- CdCl2-type NiCl2 in R-3m: PBE0 (remark: of the electrons alone, at long wavelengths) refractive index (RI) 1.76, birefringence 0.308
- CsCl-type thallium bromide in Pm-3m, at the r2SCAN+rVV10 geometry: r2SCAN with spin-orbit coupling, by independent particles and with the shift to HSE06's gap, at long wavelengths refractive index (RI) 2.45, birefringence 0.000 [expt.: refractive index 2.418 (at 589 nm)]
- tetragonal spinel LiZnNbO4 in P4322: PBE (remark: of the electrons alone, at long wavelengths) refractive index (RI) 2.13, birefringence 0.0573
- NaCl-type sodium bromide: r2SCAN (remark: of the electrons alone, at long wavelengths) refractive index (RI) 1.65, birefringence 0.000 [expt.: refractive index 1.616 (at 2000 nm)]
- yttrium orthoaluminate in Pnma: HSE06+D3 (remark: of the electrons alone, at long wavelengths) refractive index (RI) 1.93, birefringence 0.0257 [expt.: refractive index 1.938 (at 589 nm), size of the birefringence 0.017 (single crystal, at 589 nm)]
- β-cadmium diphosphide, single point on the r2SCAN geometry: PBEsol (remark: on the structure from r²SCAN, of the electrons alone, at long wavelengths) refractive index (RI) 3.20, birefringence 0.106 [expt.: refractive index 3.422 (single crystal, at 632.8 nm, in the basal plane, 293 K)]
- ZnAl2O4 spinel in Fd-3m: PBEsol (remark: of the electrons alone, at long wavelengths) refractive index (RI) 1.87, birefringence 0.000 [expt.: refractive index 1.805 (spinel, at 589 nm, artificial)]
- orthorhombic copper germanate: HSE06 (remark: of the electrons alone, at long wavelengths) refractive index (RI) 1.78, birefringence 0.203
- rutile manganese(II) fluoride: PBE+U (remark: of the electrons alone, at long wavelengths) refractive index (RI) 1.55, birefringence 0.0342 [expt.: refractive index 1.476 (rutile, single crystal), size of the birefringence 0.029 (at 632 nm)]
- CdCl2-type cobalt chloride: PBEsol (remark: of the electrons alone, at long wavelengths) refractive index (RI) 3.39, birefringence 2.64 [expt.: refractive index 1.51 (at 630 nm)]
- calcium metavanadate in C2/m: revPBE (remark: it relaxed far from the starting structure; of the electrons alone, at long wavelengths) refractive index (RI) 1.92, birefringence 0.324
- Ba2ZnSi2O7 in C2/c: revPBE+D3 (remark: of the electrons alone, at long wavelengths) refractive index (RI) 1.77, birefringence 0.0279
- barium zinc fluoride in Cmc2_1: B3LYP (remark: of the electrons alone, at long wavelengths) refractive index (RI) 1.51, birefringence 0.0317 [expt.: refractive index 1.514 (at 1060 nm, greatest principal value)]
- lithium gadolinium fluoride in I4_1/a: PBE0 (remark: of the electrons alone, at long wavelengths) refractive index (RI) 1.49, birefringence 0.0335
- rock-salt calcium selenide in Fm-3m: RPBE (remark: of the electrons alone, at long wavelengths) refractive index (RI) 2.33, birefringence 0.000 [expt.: refractive index 2.274 (B1, at 589 nm)]
- monoclinic magnesium tungstate: revPBE+D3 (remark: of the electrons alone, at long wavelengths) refractive index (RI) 2.08, birefringence 0.229 [expt.: refractive index 2.167 (at 1064 nm, greatest principal value, prisms)]